optB88-vdW gives cubic Na2PdH6 (Fm-3m, no. 225) an atomic volume of 11 Å^3/atom.
PBEsol predicts that monoclinic Cd2Be4SOTe4 (C2, no. 5) has an atomic volume of 21 Å^3/atom.
PBEsol+D3(BJ) gives trigonal Mg2PbS3 (P-3m1, no. 164) an atomic volume of 19 Å^3/atom.
AM05 gives rhombohedral Ni5Pb (R32, no. 155) an atomic volume of 12 Å^3/atom.
r2SCAN predicts that Nb3WO8 (Pm-3m) (+2.4% uniaxial strain along [111]) has an atomic volume of 10 Å^3/atom.
PBEsol predicts that α-LiMgN (F-43m, no. 216) has an atomic volume of 10 Å^3/atom.
rVV10 predicts that trigonal GeSb4STe6 (P-3m1, no. 164) has an atomic volume of 32 Å^3/atom.
HSE06 gives KS (P63/mmc) an atomic volume of 31 Å^3/atom.
r²SCAN+D3(BJ) gives orthorhombic BSF (Amm2, no. 38) an atomic volume of 17 Å^3/atom.
SCAN+rVV10 predicts that trigonal Mg5ZnSe2Te4 (P3m1, no. 156) has an atomic volume of 30 Å^3/atom.
PBEsol gives Ba2PbSnSe3S (Pm) (+2% uniaxial strain along [001]) an atomic volume of 31 Å^3/atom.
PET-OMAD-S (machine-learned potential) gives cubic Mg2Ge an atomic volume of 21 Å^3/atom.
PBEsol predicts that tetragonal GaAl2P2Sb (I-4m2, no. 119) has an atomic volume of 23 Å^3/atom.
r2SCAN gives trigonal Hf3GeSn2 (P3m1, no. 156) an atomic volume of 25 Å^3/atom.
PET-OMat-S (machine-learned potential) gives CoCuPd8 (Cmmm) an atomic volume of 15 Å^3/atom.
HSE06 predicts that RhIn2 (I4/mcm) has an atomic volume of 20 Å^3/atom.
LDA+U gives trigonal Na2TeF6 (P-31m, no. 162) an atomic volume of 14 Å^3/atom.
mBEEF gives cubic CaCu4Tl (F-43m, no. 216) an atomic volume of 16 Å^3/atom.
PET-MAD-S 1.6 (machine-learned potential) gives orthorhombic In2GaAlP4 (Pmm2, no. 25) an atomic volume of 23 Å^3/atom.
rVV10 predicts that trigonal GaSnSe3 (P-31m, no. 162) (ε_biax = +1.5% in the (0001) plane) has an atomic volume of 28 Å^3/atom.
r2SCAN predicts that vacancy-ordered double perovskite Rb2SnCl6 (+2% uniaxial strain parallel to [001]) has an atomic volume of 30 Å^3/atom. Experimentally, unstrained Rb2SnCl6 (Fm-3m) has a volume of 28.94 Å³/atom (diffraction).
PBEsol gives orthorhombic BaMgS2 (Cmcm, no. 63) an atomic volume of 26 Å^3/atom.
MACE-MPA-0 (machine-learned potential) predicts that monoclinic PdCu2 (C2/m, no. 12) (+1.2% uniaxial strain parallel to [100]) has an atomic volume of 13 Å^3/atom.
OFR2 predicts that cubic MgZrPdCu (F-43m, no. 216) has an atomic volume of 16 Å^3/atom.